Ti2WIn in P4/mmm / WC / electronic density of states near the Fermi level (within about 0.2 eV) 0.662 states/eV per atom / average band velocity magnitude at EF 3.375 10⁵ m/s
Cu5Sc in F-43m / DFT-PBEsol / electronic density of states near the Fermi level (within about 0.2 eV) 0.598 states/eV per atom
V2TiSiC4 in P3m1, using the TiMo2SiC4 cell parameters / BEEF-vdW / electronic density of states near the Fermi level (within about 0.2 eV) 0.516 states/eV per atom
NiAs-type chromium(II) selenide / DFT-r2SCAN (remark: not the ground state) / electronic density of states near the Fermi level (within about 0.2 eV) 0.356 states/eV per atom / average band velocity magnitude at EF 3.427 10⁵ m/s / spin polarization ratio near the Fermi energy 99.37 % / max. atomic spin moment ms 3.857 Bohr magnetons; vs experimental value: ordered moment = 2.9 μB (powder, for Cr, in the basal plane, neutron diffraction)
TaVCSe2 in P3m1 / BEEF-vdW / electronic density of states near the Fermi level (within about 0.2 eV) 0.239 states/eV per atom
BiCoS in Pmn2_1, +2.25% isotropic strain within the (010) plane / r²SCAN-L / electronic density of states near the Fermi level (within about 0.2 eV) 0.302 states/eV per atom / E(ε) − E(0) 8.995 meV/atom / avg. in-plane stress (+ = tension) 3.674 GPa
Ni3Hf in Pm-3m / SOGGA (remark: doubtful: the average over energy may be far from the value at the Fermi level itself, and can even change the other way) / electronic density of states near the Fermi level (within about 0.2 eV) 0.502 states/eV per atom
Rh2Sn3Pb in Fmm2 / WC / electronic density of states near the Fermi level (within about 0.2 eV) 0.437 states/eV per atom
platinum ditelluride (PtTe2) in Pnnm / rev-vdW-DF2 / electronic density of states near the Fermi level (within about 0.2 eV) 0.667 states/eV per atom
Pt5Mn in Cmmm, -1% isotropic strain within the (010) plane / DFT-r2SCAN / electronic density of states near the Fermi level (within about 0.2 eV) 0.753 states/eV per atom / spin polarization ratio near the Fermi energy 21.13 % / max. atomic spin moment ms 4.156 Bohr magnetons / E(ε) − E(0) 2.903 meV/atom / avg. in-plane stress (+ = tension) -3.201 GPa
SnV3N in Pm-3m / GAM / electronic density of states near the Fermi level (within about 0.2 eV) 1.081 states/eV per atom
PtPd2MnO6 in Cmmm / WC / electronic density of states near the Fermi level (within about 0.2 eV) 0.407 states/eV per atom / spin polarization ratio near the Fermi energy -24.58 % / max. atomic spin moment ms 4.111 Bohr magnetons
SnNi3 in I4/mmm, -2% isotropic strain within the (110) plane / DFT-PBEsol / electronic density of states near the Fermi level (within about 0.2 eV) 0.633 states/eV per atom / average band velocity magnitude at EF 4.090 10⁵ m/s / E(ε) − E(0) 8.720 meV/atom / avg. in-plane stress (+ = tension) -5.511 GPa
InCu3 in Pm-3m / DFT (LDA) / electronic density of states near the Fermi level (within about 0.2 eV) 0.280 states/eV per atom / average band velocity magnitude at EF 11.62 10⁵ m/s
TaW in P4/nmm / rSCAN / electronic density of states near the Fermi level (within about 0.2 eV) 0.617 states/eV per atom / average band velocity magnitude at EF 6.993 10⁵ m/s
In2BNP2 in Cm, using the Ga2BNP2 cell parameters / DFT-PBEsol / electronic density of states near the Fermi level (within about 0.2 eV) 0.064 states/eV per atom
CoRhFeSi in F-43m, [001] axis strained by +2%, remaining dimensions unchanged / SCAN+rVV10 / electronic density of states near the Fermi level (within about 0.2 eV) 0.637 states/eV per atom / average band velocity magnitude at EF 3.647 10⁵ m/s / spin polarization ratio near the Fermi energy -49.16 % / max. atomic spin moment ms 3.227 Bohr magnetons
Al4CoLaGe2 in R-3m / DFT-PBEsol / electronic density of states near the Fermi level (within about 0.2 eV) 0.382 states/eV per atom / Voigt–Reuss–Hill shear modulus 49.39 GPa / E_Hill 125.3 GPa / elastic stiffness coefficient c11 156.0 GPa / elastic stiffness coefficient c12 59.11 GPa / elastic stiffness coefficient c13 56.21 GPa
BaHfSb2 in R-3m / OFR2 / electronic density of states near the Fermi level (within about 0.2 eV) 0.201 states/eV per atom / average band velocity magnitude at EF 5.675 10⁵ m/s
NiMn2Cr in P4/mmm / DFT-r2SCAN (remark: doubtful) / electronic density of states near the Fermi level (within about 0.2 eV) 0.515 states/eV per atom / average band velocity magnitude at EF 3.699 10⁵ m/s / spin polarization ratio near the Fermi energy -15.24 % / max. atomic spin moment ms 3.770 Bohr magnetons
Sc2Mg2Si2O in I4/mmm / DFT-r2SCAN / electronic density of states near the Fermi level (within about 0.2 eV) 0.105 states/eV per atom
Hf3CP2 in Immm / DFT-PBEsol / electronic density of states near the Fermi level (within about 0.2 eV) 0.348 states/eV per atom / Voigt–Reuss–Hill shear modulus 102.0 GPa / E_Hill 255.2 GPa / Poisson's ratio from the Hill-averaged bulk and shear moduli 0.251 / longitudinal sound velocity vl (polycrystalline) 5.347 km/s / S-wave velocity of the polycrystalline material 3.082 km/s
HfCo2Si2 in I4/mmm, +1.5% biaxial strain parallel to (100), zero out-of-plane strain / DFT-r2SCAN / electronic density of states near the Fermi level (within about 0.2 eV) 0.440 states/eV per atom / E(ε) − E(0) 8.584 meV/atom / avg. in-plane stress (+ = tension) 6.780 GPa
In2NiCo2 in R3m / optPBE-vdW (remark: doubtful: it relaxed to a cell whose proportions differ from the given one's by over 8%) / electronic density of states near the Fermi level (within about 0.2 eV) 1.139 states/eV per atom / spin polarization ratio near the Fermi energy -65.56 % / max. atomic spin moment ms 1.522 Bohr magnetons
Ti3TaAl2C2 in P3m1, on the lattice of Ti3TaIn2C2 / DFT-HSE06 / electronic density of states near the Fermi level (within about 0.2 eV) 0.259 states/eV per atom
CoMo2Ta3 in P4/mmm / HSE12 / electronic density of states near the Fermi level (within about 0.2 eV) 0.499 states/eV per atom
SnGeSi in C2/m, -2.4% isotropic strain within the (100) plane / BEEF-vdW / electronic density of states near the Fermi level (within about 0.2 eV) 0.040 states/eV per atom / E(ε) − E(0) 12.44 meV/atom / avg. in-plane stress (+ = tension) -3.146 GPa
CuInAu2Sb2 in R3m / DFT (LDA) / electronic density of states near the Fermi level (within about 0.2 eV) 0.431 states/eV per atom
body-centered cubic niobium, -2% isotropic strain within the (001) plane / DFT-r2SCAN / electronic density of states near the Fermi level (within about 0.2 eV) 1.448 states/eV per atom / average band velocity magnitude at EF 5.798 10⁵ m/s / direction-averaged Drude plasma frequency 9.399 eV / bare in-plane plasma frequency ωp,ab 9.509 eV / intraband plasma energy for polarisation parallel to the c axis 9.173 eV / ρ0λ averaged over transport directions 3.901 10⁻¹⁶ Ω m²; vs experimental value: unstrained Nb (Im-3m): plasma energy = 7.91 eV (from infrared Drude fit, optical), plasma energy = 7.21 eV (from infrared Drude fit, optical), product of resistivity and mean free path = 3.72 10⁻¹⁶ Ω m² (the material constant of Mayadas et al.)
PbCuSeTe in Pmn2_1 / DFT (LDA) / electronic density of states near the Fermi level (within about 0.2 eV) 0.492 states/eV per atom
Pt2Au in P-3m1 / HSE12 / electronic density of states near the Fermi level (within about 0.2 eV) 0.757 states/eV per atom / average band velocity magnitude at EF 6.238 10⁵ m/s
ZnPt3V2 in P4/mmm, uniaxially strained by -0.75% along [001] / DFT (LDA) / electronic density of states near the Fermi level (within about 0.2 eV) 0.590 states/eV per atom / E(ε) − E(0) 0.754 meV/atom / uniaxial stress (tension positive) -2.117 GPa